Relaxed structures from a DFT study of cubic SrTiO3 (Pm-3m) with Cl on 2.08% of the O sites (1.0×10²¹ cm⁻³); periodic array of neutral dopants, at the undoped r2SCAN lattice

They can include metastable forms, forms that only their symmetry keeps from distorting, and reference structures, such as a clean host or a free molecule. Many lattices were held, and may come from another functional.

A doped cell (1 Cl, 47 O, 16 Sr and 16 Ti atoms), relaxed in r2SCAN on the undoped crystal's lattice:
80
Lattice="0 7.8133 7.8133 7.8133 0 7.8133 7.8133 7.8133 0" pbc="T T T"
O 2.081 3.887 1.944
Ti 2.279 1.954 1.955
O 3.904 5.853 1.951
Ti 5.854 5.89 1.953
O 7.811 5.989 1.955
O 2.079 1.963 3.886
Sr 3.953 3.935 3.934
Sr 7.812 3.922 3.921
O 1.948 5.847 3.91
O 5.863 5.87 3.911
O 9.758 5.858 3.911
Sr 3.858 7.787 3.934
Sr -0.001 3.991 3.991
Sr 7.812 7.728 3.996
O 7.811 9.768 5.741
O 9.76 7.811 5.848
Ti 5.852 9.767 5.833
Ti 9.772 9.767 5.833
O 3.904 1.955 5.851
Ti 5.853 1.954 5.889
O 5.865 3.912 5.86
O 9.759 3.911 5.872
Ti 1.958 5.859 5.859
O 3.904 5.862 5.861
Ti 5.853 5.861 5.86
O 7.811 5.862 5.861
Ti 9.771 5.861 5.86
O 11.717 5.861 5.863
O 5.865 7.81 5.861
O 13.677 7.81 5.87
O 9.759 11.725 5.863
O 7.81 1.954 5.992
Sr 7.812 3.998 7.726
Sr -0.001 7.721 7.721
Sr 3.858 3.935 7.788
O 1.944 5.872 7.81
O 5.863 5.851 7.81
O 9.756 5.865 7.81
Sr 3.951 7.786 7.787
Sr 7.811 7.801 7.801
Sr 11.672 7.787 7.786
O 2.095 9.758 7.833
O 5.911 9.772 7.798
O 9.713 9.761 7.798
O 13.524 9.773 7.833
Sr 7.812 11.733 7.799
O 5.867 13.673 7.81
Cl 7.81 1.946 9.755
O 7.811 5.739 9.768
Ti 5.852 5.834 9.767
Ti 9.772 5.832 9.766
O 2.092 7.834 9.775
O 5.913 7.798 9.762
O 9.71 7.798 9.774
O 13.528 7.833 9.763
O 4.058 9.773 9.774
Ti 5.953 9.769 9.768
O 7.811 9.762 9.759
Ti 9.67 9.767 9.768
O 11.563 9.771 9.777
Ti 13.341 9.769 9.769
O 5.922 11.736 9.771
O 9.701 11.736 9.761
O 13.538 11.701 9.773
Ti 9.771 13.702 9.767
O 11.717 13.67 9.767
O 5.862 5.862 11.725
Sr 7.811 7.799 11.732
O 5.924 9.762 11.736
O 9.698 9.774 11.736
O 13.543 9.762 11.701
Sr 11.671 11.748 11.748
Sr 11.765 15.601 11.748
O 7.811 5.858 13.67
O 9.756 7.81 13.67
Ti 9.771 9.767 13.703
O 11.717 9.766 13.666
O 13.675 11.724 13.664
Ti 13.666 13.673 13.673
Sr 11.765 11.748 15.6
